cubic cadmium fluoride, uniaxial strain ∥ [111]: -2.25%, transverse dimensions constant by PET-MAD-S 1.6 (machine-learned potential) -> energy difference ΔE with respect to the unstrained lattice 3.276 meV atom⁻¹, uniaxial stress σ (positive in tension) -3.680 GPa
Cu2HgSnS3Te (Cm) by PET-MAD-S 1.6 (machine-learned potential) -> bulk elastic modulus 61 GPa
PtRh3 (Cmmm) by r2SCAN -> formation enthalpy -0.01 eV atom⁻¹
AgZnAsO$_4$ (I-4, #82), (001) biaxial strain, ε = -0.75% by r2SCAN -> V/N 14.6 Å3/atom
GaAlAsSb (P3m1), at 2 GPa by HSE06 -> calculated VBM–CBM gap 0.99 eV
Ti3MoIr2 (Cmmm) by MACE-MPA-0 (machine-learned potential) -> V/N 15.1 Å3/atom
BaCu2As2 (P4/nmm), +3.6% shear strain between [001] and [100] by PBEsol (remark: without LO-TO splitting) -> highest-frequency Γ mode without LO–TO splitting 201 1/cm
VCrNi$_8$ (P4/m, #83) by r2SCAN -> V/N 10.6 Å3/atom
Ge$_3$C (R-3m, #166), (0001) biaxial strain, ε = +0.8% by PBEsol -> lowest zone-center optical phonon frequency (negative if imaginary) 50.29 1/cm
α-beryllium oxide, +4.5% shear, axes [1-100] and [11-20] by PBE0-1/3 -> calculated VBM–CBM gap 11.12 eV [experiment: unstrained BeO (wurtzite, P63mc): band gap = 10.6 eV]
Ti$_4$WRu (P4/mmm, #123) by MACE-MPA-0 (machine-learned potential) -> arithmetic mean of the Voigt and Reuss shear moduli 46.14 GPa, Young's modulus (Voigt–Reuss–Hill average) 125.3 GPa, elastic tensor component C$_{11}$ 231.7 GPa, elastic tensor component C$_{12}$ 88.30 GPa, elastic tensor component C$_{13}$ 111.8 GPa, elastic tensor component C$_{33}$ 233.6 GPa
ZrSn2S3Se3 (P3m1), -1% biaxial strain in the (0001) plane by HSE06+D3(BJ) -> calculated E$_g$ (direct) 1.395 eV, energy difference ΔE with respect to the unstrained lattice 2.345 meV atom⁻¹, average in-plane stress (σ$_{xx}$ + σ$_{yy}$)/2 (tensile > 0) -1.653 GPa
NaBaAgSnTe$_2$S$_2$ (C2, #5) by PET-OMAD-S (machine-learned potential) -> V/N 28.5 Å3/atom
CaZnC$_2$N$_4$ (R-3m, #166), 1:1 superlattice by PET-OMat-S (machine-learned potential) -> formation enthalpy -0.49 eV atom⁻¹
Fe$_6$Al$_3$VSi$_2$ (Cmmm, #65), uniaxial strain ∥ [001]: +0.8% by r2SCAN (remark: without LO-TO splitting) -> highest-frequency Γ mode without LO–TO splitting 401 1/cm
LaScAg$_2$F$_8$ (I4/mmm, #139) by r²SCAN+D3(BJ)-ATM -> formation enthalpy -3.24 eV atom⁻¹
Na3MnH6 (R-3), -3.6% biaxial strain in the (11-20) plane by TASK -> max. atomic spin moment m$_s$ 3.671 Bohr magnetons
NaCa$_2$TaO$_5$ (Immm, #71) by MACE-MPA-0 (machine-learned potential) -> arithmetic mean of the Voigt and Reuss shear moduli 47.18 GPa, Young's modulus (Voigt–Reuss–Hill average) 124.1 GPa, Poisson's ratio from the Hill-averaged bulk and shear moduli 0.316, longitudinal acoustic velocity (polycrystalline average) 6.144 km s⁻¹, shear sound speed (polycrystalline) 3.189 km s⁻¹, Debye temperature (elastic) 436.0 K
HfZrO4 (C2/m) by vdW-DF3-opt2 -> calculated E$_g$ (direct) 4.372 eV
cadmoselite (cadmium selenide), (10-10) biaxial strain, ε = -1% by PBEsol (remark: without LO-TO splitting) -> highest-frequency Γ mode without LO–TO splitting 187 1/cm
Ti3TaSn2 (P-3m1) by PET-MAD-S 1.6 (machine-learned potential) -> arithmetic mean of the Voigt and Reuss shear moduli 62.34 GPa, Young's modulus (Voigt–Reuss–Hill average) 161.5 GPa, elastic tensor component C$_{11}$ 228.6 GPa, elastic tensor component C$_{12}$ 108.7 GPa, elastic tensor component C$_{13}$ 58.64 GPa, elastic tensor component C$_{33}$ 275.6 GPa
Zr2CoGe (P21/m) by r2SCAN -> lowest zone-center optical phonon frequency (negative if imaginary) 92.87 1/cm
Ag$_3$BiSe$_4$ (C2/m, #12) by SevenNet-0 (machine-learned potential) -> formation enthalpy -0.11 eV atom⁻¹
Ta$_4$AlSi (I422, #97) by r2SCAN -> formation enthalpy -0.42 eV atom⁻¹